Calculated properties

Si5C (P-6m2)
functional: DFT-PBEsol
near-Fermi-level density of states (DOS, window half-width ≈ 0.4 eV): 0.154 states/eV per atom

In2Mg2CaN4 (Cm)
functional: DFT (r2SCAN)
E_form: -0.54 eV atom⁻¹

white tin (Sn), -2.4% axial strain in the [100] direction
functional: GFN1-xTB (tight binding)
remark: doubtful
volume per atom: 23.0 A^3/atom
lab value: unstrained Sn (I41/amd): volume = 27.05 Å³/atom (diffraction)

K2GaH5 (P4/mmm)
functional: vdW-DF3-opt1
effective mass of electrons: 0.40 mₑ

PdCoNb4Ti6 (I4/mmm)
functional: DFT (r2SCAN)
lowest Γ-point phonon frequency excluding acoustic modes (imaginary reported as negative): -26.42 cm-1

TiSb2O6F2 (P-3)
functional: DFT (LDA)
bulk modulus B: 37 GPa

GaAgPH (P3m1), cell parameters taken from KGaPH
functional: DFT (r2SCAN)
remark: without LO-TO splitting
top zone-centre optical mode: 1565 cm-1

RuW7 (C2/m)
functional: DFT-PBEsol
computed bandgap: 0.00 eV

Zn3MgO4 (P-43m)
functional: DFT (r2SCAN)
volume per atom: 11.8 A^3/atom

NiCoB2 (Amm2)
functional: DFT-PBEsol
bulk modulus B: 304 GPa

AuCu5Ga2 (I4/mmm)
functional: DFT (r2SCAN)
unit-cell parameter a: 5.363 Å
c lattice constant: 7.268 Å
calculated density: 10.39 g cm⁻³
average nearest-neighbor distance ⟨dNN⟩: 2.626 Å

TiHf3CN2 (I4mm)
functional: MACE-MPA-0 (machine-learned potential)
E_form: -1.35 eV atom⁻¹

C15 Cr2Nb (Fd-3m), +1.5% equibiaxial strain in (001)
functional: DFT-PBEsol
near-Fermi-level density of states (DOS, window half-width ≈ 0.2 eV): 1.133 states/eV per atom
E_strain: 4.615 meV atom⁻¹
direction-averaged in-plane stress σip (positive for tension): 3.517 GPa

PtFeMn (Imm2), cell parameters taken from MnFeNi
functional: PBEsol+DMFT
largest paramagnetic-state d-shell local moment at long times: 0.629 Bohr magnetons
largest instantaneous d-electron local moment: 2.144 Bohr magnetons
quasiparticle mass enhancement factor m*/mb: 1.690

Cd4BeSe3Te2 (Imm2), P = 2 GPa
functional: hybrid DFT (HSE06)
remark: without LO-TO splitting
top zone-centre optical mode: 458 cm-1

AuAg3S2 (R-3m)
functional: DFT-PBEsol
volume per atom: 24.6 A^3/atom
lab value: AuAg3S2 (P4132): volume = 19.13 Å³/atom (diffraction)

Ag2AuMg3 (P4/mmm)
functional: DFT (r2SCAN)
E_form: -0.35 eV atom⁻¹

RbRhSe2 (R-3m)
functional: DFT (r2SCAN)
computed bandgap: 1.03 eV

NiCo2Ti (P4/mmm)
functional: WC
remark: doubtful: it includes the strain energy of another functional's geometry
E_form: -0.36 eV atom⁻¹

Li3BrICl (Cc), -1.5% equibiaxial strain in (100)
functional: DFT (r2SCAN)
unit-cell parameter a: 7.321 Å
cell length b: 12.32 Å
c lattice constant: 7.117 Å
calculated density: 2.880 g cm⁻³
average nearest-neighbor distance ⟨dNN⟩: 2.459 Å
minimum first-shell distance around Li: 2.372 Å

Zr4S2Se5Te (P3m1)
functional: DFT (r2SCAN)
near-Fermi-level density of states (DOS, window half-width ≈ 0.4 eV): 0.205 states/eV per atom

Cs2NaAlBr3F3 (Fmm2)
functional: DFT (r2SCAN)
remark: doubtful: the cell and its end members may not have kept one structure
formation energy referenced to the Fm-3m phases of Cs2NaAlF6 and Cs2NaAlBr6: 37.72 meV atom⁻¹

Al3GaAs4 (P-43m)
functional: DFT-PBEsol
volume per atom: 23.0 A^3/atom

La2CaTe3 (P-3m1), +1.8% shear deformation between [0001] and [1-100]
functional: hybrid DFT (HSE06)
lowest Γ-point phonon frequency excluding acoustic modes (imaginary reported as negative): 70.01 cm-1

LaN (P63/mmc)
functional: DFT (LDA)
E_form: -1.50 eV atom⁻¹
lab value: LaN (Fm-3m): formation enthalpy = -72 kcal/mol (298 K)

In4Se5S (Cm), -2.4% axial strain in the [010] direction
functional: PET-OMat-S+D3(BJ) (machine-learned potential)
lowest Γ-point phonon frequency excluding acoustic modes (imaginary reported as negative): 24.04 cm-1

CoAgSeS (Cm)
functional: DFT (r2SCAN)
computed bandgap: 0.33 eV

ZrBi2CaO6 (R3), P = 4.5 GPa
functional: hybrid DFT (HSE06)
computed bandgap: 4.25 eV

D022 Al3Ta
functional: PBEsol+SOC
remark: without LO-TO splitting
top zone-centre optical mode: 360 cm-1

InTi5 (P4/mmm)
functional: hybrid DFT (HSE06)
computed bandgap: 0.00 eV

Hg2SiS4 (I-42m)
functional: hybrid DFT (HSE06)
volume per atom: 25.0 A^3/atom

SnK2GeBr6 (R3)
functional: DFT-PBEsol
remark: without LO-TO splitting
top zone-centre optical mode: 151 cm-1